MgNiMn3O8 in R-3m, at 600 K by r2SCAN+U -> median group speed of heat-carrying modes in the direction of best heat conduction 3.7 km/s, median phonon lifetime (heat-carrying modes, κ_max direction) 4.4 ps
InAg2YO4 in P-3m1, No. 164 by DFT (r2SCAN) -> average frequency weighted by the Ag partial VDOS 102 1/cm, average frequency weighted by the Y partial VDOS 195 1/cm, average frequency weighted by the In partial VDOS 162 1/cm, average frequency weighted by the O partial VDOS 421 1/cm
Ca3Fe2Ge3O12 in Ia-3d by hybrid DFT (HSE06) -> high-frequency relative permittivity 3.72, RI 1.93, birefringence δ 0.000, R (below Eg) 0.101, electronic polarizability 26.7 Å³ per formula unit; vs lab value: refractive index = 1.932 (powder, at 589 nm, grain immersion)
Rb2Te5 in C2/m, No. 12 by r2SCAN+rVV10 and r2SCAN -> strongest infrared line wavenumber 85 1/cm, maximum IR mode intensity 377 km/mol, combined IR intensity of all vibrational modes 904 km/mol, max. polar LO freq. 169 1/cm
valentinite (Sb2O3) by DFT (r2SCAN) -> axial strain εa (%) at a volume strain of 1% 0.63, relative change in lattice constant b (%) for a volume expansion of 1% 0.23, % change in c per 1% change in cell volume 0.14
AuCrSe2 in R-3m by DFT (r2SCAN) -> net magnetization 0.00 μB per atom
Sn2Ni2BaO7 in I4/mmm, No. 139 by r2SCAN+U -> mean on-site interatomic force constant (IFC) for Ba 101 N/m, mean on-site interatomic force constant (IFC) for Ni 196 N/m, mean on-site interatomic force constant (IFC) for Sn 425 N/m, mean on-site interatomic force constant (IFC) for O 187 N/m
SnZrO4 in I-4m2, No. 119, T = 600 K by DFT (r2SCAN) -> frequency at which the normalised accumulated lattice thermal conductivity reaches 50% 88 1/cm, frequency at which the normalised accumulated lattice thermal conductivity reaches 90% 270 1/cm